Calculated properties

Calculations on SnGe$_{2}$SiO$_{8}$ in Imm2 with DFT-PBEsol yield a CBM effective mass of 0.26 m_e. With DFT-PBE, we obtain for h-ScN in P6$_{3}$/mmc (wurtzite-type initial configuration) (remark: without LO-TO splitting) a highest phonon wavenumber at q = 0 (without LO–TO splitting) of 496 cm-1. Experimentally, ScN (Fm-3m) has a highest zone-centre phonon of 340.7 cm⁻¹ (film, spectroscopic ellipsometry).